DFT results

formula, symmetry, case, measured, theory, remark, calculated band-gap energy [eV]
CoGe₂LaMn, #119, -, -, HSE, -, 0.00
Sr2Sn3O8, C2/m, -, -, r2SCAN+D3(BJ)-ATM, -, 3.11
NaBeP, P4/nmm, -, -, HSE, -, 2.25
HfPd2Mn, I4/mmm, -, -, PBEsol+SOC, -, 0.00
C₈Ge₃Sn, #156, -, -, GFN1-xTB (tight binding), -, 0.00
ZnO, P42/mnm, +0.8% uniaxial strain along [001], unstrained ZnO (P63mc): band gap 3.4 eV, GW (G0W0 from PBEsol), -, 2.21
As₈Ge₇Se₈Sn, #3, -, -, HSE06+D3(BJ), -, 2.26
AlInPt₂, #25, -, -, BEEF-vdW, -, 0.00
Br₄C₆O₆Ru₂, #12, at 2 GPa, -, HSE06+D3(BJ), -, 3.48
RhAg4, I4/m, -, -, PBEsol+DMFT, -, 0.00
AsBiSe₃, #160, at 3 GPa, -, sX-LDA, -, 0.36
MgS₄Sn₅Te₂, #156, -, -, DFT-LDA, doubtful: the gap is so narrow that the bands may be crossed or inverted, 0.04
Cs₂F₂H₄K₃Na, #5, +0.5% biaxial strain in the (001) plane, -, r²SCAN, -, 3.54
AlInTe₃, #155, -, -, HSE, -, 0.00
Al₄As₄GaP, #44, at 6 GPa, -, TASK, -, 2.28
HfO₈Si₂Zr, #82, -1.2% biaxial strain in the (001) plane, -, WC, -, 4.26
AgBa₃Cu₂O₆, #12, -, -, GGA-PBEsol, -, 0.00
FTl, #129, at 1 GPa, -, DD-PBE0+SOC, -, 3.77
SiSnZn₅, #123, on the lattice of Pd5SnSi, -, HISS, -, 0.00
In₂MgRh₃, #164, -, -, GGA-PBEsol, -, 0.00
Si3N, P6322, -, -, DFT-LDA, -, 0.00
CuAl, Pm-3m, +0.8% biaxial strain in the (001) plane, "unstrained CuAl (C2/m): band gap 0 eV (metallic, no gap)", HISS, -, 0.00
Pd₂Ta, #12, -, -, HSE, -, 0.00
AsB₂Sb, #160, -, -, GW (G0W0 from HSE06), -, 1.37
Zr6CdGa, Pm-3, -, -, TM, -, 0.00
CuAl2SbSe2, I-4m2, on the lattice of CuAl2AsSe2, -, HSE, -, 1.30
Al₂Ta, #59, -, -, r²SCAN, -, 0.00
Zr2AgGa, P4/mmm, -, -, AM05, -, 0.00
Li₄Sb₂Sr, #166, -, -, HSE, -, 1.16
N₂NbTa, #25, -, -, r²SCAN, -, 0.00
Cu₂S₄SnZn, #82, +3% uniaxial strain along [001], -, GW (G0W0 from r2SCAN), -, 0.84
dolomite (C₂CaMgO₆), -, -, -, vdW-DF3-opt1, -, 5.10